Formula & Symmetry & System & Method & Remark & Calculated bandgap energy [eV] & observed \\
\hline
Hf3TaSiC & Aem2 & - & PBEsol & - & 0.00 & - \\
PtZnIn & - & (110) film, about 11 Å thick, with aluminum in place of the outermost indium & r2SCAN & - & 0.00 & - \\
Mo$_{2}$GaC MAX phase(10$\bar{1}$0) slab & - & 5.3 Å thick & PBEsol+DMFT & - & 0.00 & bulk Mo2GaC (P63/mmc): band gap 0 eV (a metal, no gap) \\
Sc$_{3}$AsTe$_{2}$(010) slab & C2/c & 18.0 Å thick & r2SCAN & - & 0.00 & - \\
Sc$_{3}$Ir$_{2}$Zn & P4/mmm & - & LDA & - & 0.00 & - \\
TaTiSi & P4/mbm & - & HSE03 & - & 0.00 & - \\
NbFe$_{2}$Te$_{3}$ & P2$_{1}$/m & sheet, 1 ML & HSE06 & - & 0.00 & - \\
Au$_{4}$AgSn & C2/m & - & r2SCAN & - & 0.00 & - \\
TaRh(101) slab & P4/mmm & 18.2 Å thick & r²SCAN+SOC & - & 0.00 & bulk TaRh (phase not stated): band gap 0 eV (a metal, no gap) \\
Zr2Ga & P63/mmc & (10-10) surface, 8.3 Å film & HSE06 & - & 0.00 & bulk Zr2Ga (C16, I4/mcm): band gap 0 eV (a metal, no gap) \\
RbKCuAuCl2Br4 & I-4m2 & - & HSE06 & doubtful: two programs disagree under PBEsol & 1.16 & - \\
Hf$_{2}$N$_{2}$O(010) slab & P2$_{1}$/m & 3.4 Å thick & HISS & - & 3.88 & - \\
Nb$_{2}$VAu(110) slab & P4/mmm & 11.4 Å thick & MGGAC & - & 0.00 & - \\
Ba$_{2}$Sr$_{2}$Ca$_{3}$(100) slab & P$\bar{1}$ & 7.7 Å thick & SOGGA & - & 0.00 & - \\
Sc$_{2}$HfNiCu$_{2}$Al$_{3}$(010) slab & Amm2 & 12.0 Å thick & mBEEF & - & 0.00 & - \\
La3Ru2Cu4 & C2/m & (010) surface, 8.4 Å film & r²SCAN+SOC & - & 0.00 & - \\